Calculated properties

[DFT (PBEsol)] 4H-germanium(10-10) surface, 3.5 Å film, hydrogen-capped: VBM depth below vacuum = 4.83 eV
[PBE+D3] orthorhombic AlB2P3 in Cmc2_1, #36, point defect Hg(Al), 1 in 12 (remark: doubtful): net spin magnetisation per cell = 0.000 Bohr magnetons, maximum site-projected spin moment = 0.000 Bohr magnetons
[r2SCAN meta-GGA] tetragonal KNi2Se2 in I4/mmm, #139: average DOS within approximately ±0.2 eV of the Fermi level = 1.047 states/eV per atom
[RPBE] Pt in Fm-3m (remark: doubtful): average DOS within approximately ±0.4 eV of the Fermi level = 1.502 states/eV per atom
[GW (G0W0@PBE)] B1 zinc oxide: computed bandgap = 2.36 eV [observed: ZnO (P63mc): band gap 3.44 eV (0 K, direct)]
[DFT (PBEsol)] tetragonal InAlSb2 in P-4m2, #115: V/N = 31.8 A^3/atom
[PW91] orthorhombic bismuth selenochloride (BiSeCl) in Pnma, #62: computed bandgap = 1.63 eV
[DFT (PBE)] rhombohedral RuNiGe4(11-20) surface in R-3m, #166, 4.1 Å film: work function = 4.46 eV
[DFT (PBEsol)] AlIn2Ga5As8 in I-4m2: V/N = 24.0 A^3/atom
[WC] rhombohedral potassium niobate, point defect Ti(Nb), 1 in 7: computed largest gap near EF = 2.159 eV, computed occupied-unoccupied gap = 0.000 eV
[DFT (PBE)] Pt5ZnP in P4/mmm, C substituting for P, 1 in 4 (remark: doubtful): average DOS within approximately ±0.4 eV of the Fermi level = 0.477 states/eV per atom
[SCAN] rock-salt cadmium sulfide(001) surface, 16.2 Å film: VBM depth below vacuum = 5.25 eV [observed: CdS (P63mc): ionisation energy 7.21 eV]
[PBE+D3(BJ)] monoclinic W2MoS6 in Cm, #8, two-dimensional crystal, 2 layers: cleavage energy = 0.57 J/m²
[r²SCAN+D3(BJ)] NaH in Fm-3m, (110) surface, 8.5 Å film: CBM depth below vacuum = 0.99 eV
[DFT (PBE)] hexagonal Ti2PBr(11-20) surface in P-6m2, #187, 5.0 Å film: VBM depth below vacuum = 4.20 eV
[CHGNet 0.3.0 (machine-learned potential)] monoclinic Ta2NbVO10 in Pm, #6: V/N = 13.9 A^3/atom
[DFT (PBEsol)] Al2AsSb in Cm, (010) surface, 10.6 Å film: surface energy σ = 0.58 J/m²
[DFT (PBEsol)] orthorhombic GaAlN2 in Pmc2_1, #26, point defect Mg(Al), 1 in 8 (remark: doubtful: the moment doesn't fit the electron count, so bands are partly filled on this k-mesh): net spin magnetisation per cell = 0.587 Bohr magnetons, maximum site-projected spin moment = 0.028 Bohr magnetons
[r2SCAN meta-GGA] orthorhombic TiTaAl4(010) surface in Amm2, #38, 5.9 Å film: average DOS within approximately ±0.2 eV of the Fermi level = 0.561 states/eV per atom
[PBE+D3(BJ)] 4Hc-tantalum diselenide: V/N = 21.0 A^3/atom [observed: volume 21.75 Å³/atom (diffraction)]
[DFT (PBEsol)] orthorhombic Fe2CoNi in Pmma, #51: V/N = 10.7 A^3/atom
[DFT (PBEsol)] rhombohedral LuY(10-10) surface in R-3m, #166, 7.0 Å film: surface energy σ = 1.22 J/m²
[DFT (PBE)] Fe4AsP in P4mm, Ge substituting for As, 1 in 4 (remark: not the ground state): average DOS within approximately ±0.4 eV of the Fermi level = 0.999 states/eV per atom, net spin magnetisation per cell = 25.04 Bohr magnetons, maximum site-projected spin moment = 2.216 Bohr magnetons
[MACE-MPA-0+D3(BJ) (machine-learned potential)] trigonal MoSTe in P-3m1, #164, point defect Se(S), 1 in 8: substitutional energy = 0.26 eV
[r²SCAN+D3(BJ)] monoclinic Sn2S3Se in Cm, #8, point defect Cl(S) (site 5 of 6), 16.7% Cl: cell length a = 25.09 Å, b-axis length = 3.732 Å, c lattice constant = 6.484 Å, ⟨d⟩ from the doped site to its 3 NNs = 2.776 Å, relative variation of the volume per atom = 2.704 %
[PBE+D3(BJ)] delta-gallium selenide in P6_3mc, #186, two-dimensional crystal, 2 layers: average distance from each atom to its closest neighbor = 2.468 Å, thickness d from the bottommost to the topmost atom = 12.79 Å, average interlayer distance d = 7.961 Å
[DFT (PBEsol)] W2MoSi6 in C2/m, (100) surface, 15.6 Å film: surface energy σ = 2.76 J/m²
[PW91] Y5InN6 in C2/m: computed bandgap = 0.75 eV
[r2SCAN meta-GGA] rhombohedral GeSb2STe3 in R3m, #160, two-dimensional crystal, 1 layer (remark: doubtful): VBM depth below vacuum = 4.61 eV
[DFT (PBE)] Pb2MgSeTe2 in I4mm, (110) surface, 9.4 Å film: surface energy σ = 0.19 J/m²
[rev-vdW-DF2] trigonal GST-147, point defect Mn(Sb) (site 2 of 2), 1 in 12 (remark: doubtful: the moment doesn't fit the electron count, so bands are partly filled on this k-mesh): net spin magnetisation per cell = 4.123 Bohr magnetons, maximum site-projected spin moment = 3.864 Bohr magnetons
[PBE+D3(BJ)] rhombohedral InGaSe2 in R3m, #160, point defect Hg(Ga), 1 in 7: computed occupied-unoccupied gap = 0.000 eV